- orthorhombic cerium nickel silicide (CeNi4Si) (space group Cmmm), (001) in-plane biaxial strain of +1.5%, no out-of-plane cell relaxation: DFT (PBE) calculated bandgap energy 0.00 eV
- Sc3CoC4 (space group Immm): PET-MAD-S 1.6 (machine-learned potential) V/N 11.0 Å³ per atom [measured: volume = 11.11 Å³/atom (293 K, diffraction)]
- diantimony trisulfide, 2D sheet, uniaxial strain εxx = +1.6%, x ∥ shortest lattice vector: HSE06@PBE electron affinity 5.09 eV
- Ta2CrC3 (space group Immm): RPBE net magnetic moment μ 0.37 μB per atom
- SnCdSSe, 2D sheet: DFT-LDA (remark: doubtful) average Cd-site bond length (3 nearest neighbors) 2.508 Å
- monoclinic gallium scandium aluminum nitride (GaSc3AlN5) (space group Cm): HSEsol calculated bandgap energy 1.86 eV
- trigonal scandium indium gallium oxide (Sc2InGaO6) (space group P-3m1), (0001) in-plane biaxial strain of +1%: DFT (PBEsol) (remark: without LO-TO splitting) highest-frequency Γ mode without LO–TO splitting 628 cm⁻¹
- orthorhombic indium aluminum arsenide (InAlAs2) (space group Pmn2_1), lattice parameters set to GaAlAs2 values: DFT (r2SCAN) mean distance to the closest neighbouring atom 2.409 Å, average In-site bond length (4 nearest neighbors) 2.540 Å
- hexagonal NbSeS (space group P-6m2): rev-vdW-DF2 formation energy -1.04 eV/atom
- TiCrNbN3 (space group Imm2), at 16 GPa: DFT (PBE) net magnetic moment μ 0.32 μB per atom
- monoclinic vanadium niobium oxide (VNbO4) (space group Pc), (001) in-plane biaxial strain of +1.6%: DFT (PBEsol) lattice parameter a 5.623 Å, cell length b 4.775 Å, cell length c 5.494 Å, mass density 5.218 g/cm³, mean distance to the closest neighbouring atom 1.933 Å, shortest Nb–X distance (X in the first shell) 1.918 Å
- Zn2SSe (space group Cm): DFT-LDA harmonic mean of the directional hole effective masses 0.347 m0
- hexagonal cesium gold selenide (Cs3AuSe) (space group P6_3/mmc), lattice parameters set to Cs3AuS values: rSCAN CBM effective mass 0.58 m0
- monoclinic ScB2N3 (space group Cm): PET-OMat-S (machine-learned potential) (remark: doubtful: it includes the strain energy of another functional's geometry) formation energy -1.00 eV/atom
- monoclinic tantalum niobium phosphide (TaNb3P4) (space group C2), (001) in-plane biaxial strain of +1.5%: PET-OMat-S (machine-learned potential) lowest optical phonon frequency at Γ (imaginary shown as negative) 129.3 cm⁻¹
- trigonal Cd5MgS3Se3 (space group P3m1): MACE-MPA-0 (machine-learned potential) lowest optical phonon frequency at Γ (imaginary shown as negative) 22.25 cm⁻¹